| formula | symmetry | system | measured | functional | remark | result |
|---|---|---|---|---|---|---|
| LaRhGe | P4/nmm | - | - | r2SCAN | - | crystallographic density D$_{x}$ 7.90 g/cm3; energy relative to the most stable decomposition products 56 meV/atom; cohesive energy (E$_{coh}$) 5.35 eV atom⁻¹; electronic DOS g(E$_{F}$) 0.52 per eV per atom |
| Sr$_{3}$IrO$_{6}$ | Fddd | - | - | HSE06 | - | calculated smallest direct band-gap energy E$_{g}$,dir 1.93 eV |
| rutile TiO$_{2}$ (100) surface | - | - | - | r2SCAN | - | *NH$_{3}$ adsorption energy ΔE from r2SCAN -1.19 eV |
| AgTi$_{3}$Te$_{6}$ | P$\bar{3}$1m | - | - | r2SCAN | - | crystallographic density D$_{x}$ 6.13 g/cm3; energy relative to the most stable decomposition products 35 meV/atom; cohesive energy (E$_{coh}$) 3.76 eV atom⁻¹; electronic DOS g(E$_{F}$) 0.51 per eV per atom |
| VPtB$_{3}$ (010) surface | Cmcm | - | - | PBEsol | - | vacuum work function 5.38 eV |
| CeTh$_{3}$O$_{8}$ | Pmmm | - | - | r2SCAN | - | modulus of rigidity (G) 88 GPa; Young modulus 231 GPa |
| LiSiAsTe | Pca2$_{1}$ | - | - | the study of doping limits (r²SCAN, against HSE06's band edges) | - | n-type Fermi-level pinning position below the conduction band edge 0.88 eV |
| Cd3(BO3)2 | Pnnm | - | - | HSE06 | - | E$_{form}$ -1.79 eV atom⁻¹ |
| Cs$_{3}$SeS$_{4}$ | P$\bar{1}$ | - | - | r²SCAN+rVV10 | - | crystallographic density D$_{x}$ 3.58 g/cm3; energy relative to the most stable decomposition products 43 meV/atom; cohesive energy (E$_{coh}$) 3.09 eV atom⁻¹ |
| GaAl5Sb2As4 | P-4m2 | interstitial H | - | the study of a defect (r²SCAN+rVV10, against HSE06's band edges) | - | ΔH$_{f}$ of the defect at E$_{F}$ = E$_{VBM}$ + E$_{g}$/2 in its most favorable growth limit 1.51 eV |
| CsSc$_{6}$Te$_{8}$ | P$\bar{3}$ | - | - | r2SCAN | - | magnetic moment per atom 0.14 μB/atom |
| AlV$_{3}$O$_{9}$ | C2/c | - | - | r2SCAN | - | crystallographic density D$_{x}$ 2.84 g/cm3; energy relative to the most stable decomposition products 5 meV/atom; cohesive energy (E$_{coh}$) 5.97 eV atom⁻¹ |
| Y$_{2}$C$_{3}$ (110) surface | I$\bar{4}$3d | - | - | the study of adsorption in HSE06+D4 (starting from r²SCAN's structures) | - | O adsorption energy (HSE06+D4) -2.98 eV |
| Be$_{4}$GeS$_{6}$ | I$\bar{4}$2d | - | - | HSE06 | - | calculated bandgap energy 3.31 eV |
| LaSc(BO$_{3}$)$_{2}$ (001) surface | P2$_{1}$ | against: SiC | - | band alignment (HSE06, as a correction to r²SCAN) | about 0.7 eV less on a face of like energy | ΔE$_{c}$ vs cubic SiC (HSE06) 3.05 eV |
| Cr$_{7}$C$_{5}$ | Cmcm | - | - | r2SCAN | - | bulk modulus B$_{0}$ 189 GPa |
| Li$_{3}$As | P6$_{3}$/mmc | - | volume 16.27 Å³/atom (diffraction) | r2SCAN | - | V/N 15.9 Å³ per atom |
| K$_{2}$LaTh$_{5}$O$_{11}$N | Pm | - | - | HSE06 | - | calculated bandgap energy 4.10 eV |
| RbCu2TaTe2Se2 | Ama2 | - | - | DD-r²SCANH with spin-orbit coupling | - | calculated bandgap energy 2.30 eV |
| ZrNi$_{4}$Sb$_{2}$ | P4$_{2}$/mnm | - | - | LDA | - | crystallographic density D$_{x}$ 9.29 g/cm3; energy relative to the most stable decomposition products 104 meV/atom; electronic DOS g(E$_{F}$) 0.87 per eV per atom |
| Cu2CdSiSe4 | I-42m | - | - | r2SCAN | - | modulus of rigidity (G) 26 GPa; Young modulus 69 GPa |
| YWN$_{3}$ | Pnma | - | - | HSE06 | - | calculated bandgap energy 3.10 eV |
| Ni8GaAl | Amm2 | - | - | r2SCAN | - | modulus of rigidity (G) 96 GPa; Young modulus 249 GPa |
| NiSbAsO$_{4}$ | Pbam | - | - | r²SCAN+U | - | V/N 14.2 Å³ per atom |